Computed values

zinc-blende MgTe, ε_[111] = -4.5%, uniaxial by revPBE0 -> calculated minimum direct energy gap 3.835 eV, median energy of optical transitions 6.554 eV [observed: unstrained MgTe (F-43m): band gap 3.5 eV (quoted in the Experimental column of Table 1)]
C4H4S2 in P21 by HISS -> calculated minimum direct energy gap 3.349 eV
Na3NO3Se in R3c, in the unit cell of Ag3NO3Se by HSE06 -> calculated minimum direct energy gap 3.982 eV
RbKBa2Sb2 in P-6m2, on the lattice of CsKBa2Sb2 by MN12-SX -> calculated minimum direct energy gap 0.846 eV